Computed values

[DFT (r2SCAN)] scheelite-type calcium molybdate (I4_1/a), ε_[001] = +2%, uniaxial (remark: without LO-TO splitting): highest Γ-point phonon frequency = 894 1/cm; vs measured: unstrained CaMoO4 (I41/a): highest zone-centre phonon = 877 cm⁻¹ (Raman spectroscopy)